First-principles data

TiPdSi$_2$ (space group Pmc2$_1$), ε$_{biax}$ = +1% in the (010) plane
functional: PET-MAD-S 1.6 (machine-learned potential)
V/N: 14.8 A^3/atom

Na$_2$SbNbO$_6$ (space group P4/mmm)
functional: MACE-MPA-0 (machine-learned potential)
elastic constant C$_{44}$: 78.34 GPa
ν$_{VRH}$: 0.245
polycrystalline longitudinal elastic wave velocity v$_l$: 7.998 km s⁻¹
transverse elastic wave velocity in the polycrystal: 4.647 km s⁻¹
Debye temperature Θ$_D$ from the average sound velocity: 658.9 K

Mg2Co3Ni3C2 (space group P4mm)
functional: PET-OMat-S (machine-learned potential)
heat of formation: -0.13 eV atom⁻¹

NaCuI$_2$O$_6$ (space group Pc)
functional: PBE+rVV10L
remark: doubtful: it includes the strain energy of another functional's geometry
heat of formation: -0.70 eV atom⁻¹

BiAlO$_3$ (space group R$\bar{3}$), under 4.5 GPa pressure
functional: PBEsol
average electron effective mass: 0.89 mₑ

ZrTi$_6$N$_7$ (space group C2/m), ε$_{biax}$ = +0.8% in the (001) plane
functional: PET-OMAD-S (machine-learned potential)
strain energy E$_s$: 1.759 meV/atom
⟨σ$_∥$⟩ (tension positive): 3.622 GPa

PtNiGeSi (space group Pm), +1.5% uniaxial deformation along [010]
functional: PBE
longest Pt bond length in the first coordination shell: 3.051 angstrom
mean transverse normal strain: -0.547 %

GaSb (gallium(III) antimonide)
functional: PBEsol
V/N: 28.6 A^3/atom

Al (aluminium), under 1.5 GPa pressure
functional: r2SCAN
V/N: 15.6 A^3/atom
experiment: Al (Fm-3m) at ambient pressure: volume = 16.41 Å³/atom (diffraction)

Sc$_2$AlGaO$_6$ (space group R3), ε$_{biax}$ = +1.2% in the (0001) plane
functional: PBE
average electron effective mass: 0.61 mₑ

Pd$_4$Au$_3$Ag$_2$Sn$_3$ (space group P$\bar{3}$m1), ε$_{biax}$ = +2.4% in the (11$\bar{2}$0) plane
functional: r2SCAN
V/N: 18.0 A^3/atom

AgCuSnSe$_3$ (space group Cm), +0.75% uniaxial deformation along [100]
functional: LDA
density of states within about 0.2 eV of the Fermi energy: 0.095 states/eV per atom

ordered W$_{0.25}$Mo$_{0.75}$Se$_2$ (space group P$\bar{6}$m2)
functional: PBE+D3(BJ)
a: 3.278 angstrom
lattice constant c: 25.49 angstrom
density ρ: 7.726 g/cm3
mean nearest-neighbor separation: 2.528 angstrom
min. W–1NN distance: 2.534 angstrom
longest W bond length in the first coordination shell: 2.534 angstrom

ordered W$_{0.25}$Mo$_{0.75}$Te$_2$ (space group Pm), +2% uniaxial deformation along [010]
functional: r2SCAN+rVV10
density of states within about 0.4 eV of the Fermi energy: 0.304 states/eV per atom

AlB$_3$N$_4$ (space group P$\bar{6}$m2), under 2 GPa pressure
functional: rev-vdW-DF2
density of states within about 0.4 eV of the Fermi energy: 0.152 states/eV per atom

Al$_4$N$_3$P (space group Amm2)
functional: PET-OMat-S (machine-learned potential)
remark: without LO-TO splitting
top zone-centre optical mode: 648 cm⁻¹